DFT results

* tetragonal Al1 Cs2 H5 [P4/mmm, no. 123]: r2SCAN meta-GGA formation energy -0.32 eV atom⁻¹
* rhombohedral Be1 O2 Sr1 [R-3c, no. 167]: r2SCAN meta-GGA electron density-of-states effective mass 0.47 mₑ, electron effective mass in the lightest direction 0.33 mₑ, m*e along the heaviest axis 0.57 mₑ, energy separation to the next conduction band at the CBM 1.66 eV, density of states effective mass of holes mdh 6.65 mₑ, hole effective mass in the lightest direction 4.09 mₑ
* BaZn4As2 [Cmmm]: r2SCAN+rVV10, for the best-conducting or the mean polarisation (remark: above a zero of ε1 at 1.39 eV that is too damped to count) lowest plasmon resonance energy (max-conductivity or avg. polarization) 12.48 eV
* tetragonal Au1 Pt1 Th1 [I4/mmm, no. 139]: r2SCAN meta-GGA volumetric mass density 15.51 g/cm^3, cohesive energy per atom 6.05 eV atom⁻¹, DOS(EF) 0.45 per eV per atom
* cubic Mg1 Re1 Sc2 [Fm-3m, no. 225]: r2SCAN meta-GGA volumetric mass density 6.61 g/cm^3, formation energy with respect to competing phases 155 meV per atom, cohesive energy per atom 4.33 eV atom⁻¹, DOS(EF) 0.93 per eV per atom
* NaZnNb3O9 [Cc]: HSE06 hybrid DFT calculated direct gap Eg^dir 3.85 eV
* rhombohedral Ba3 O9 W2 [R-3c, no. 167]: r2SCAN meta-GGA high-frequency dielectric constant ε∞ (r2SCAN) 3.91
* B1 LaS: r2SCAN+rVV10 mean atomic volume 25.2 A^3/atom; vs observed: volume = 25.08 Å³/atom (diffraction)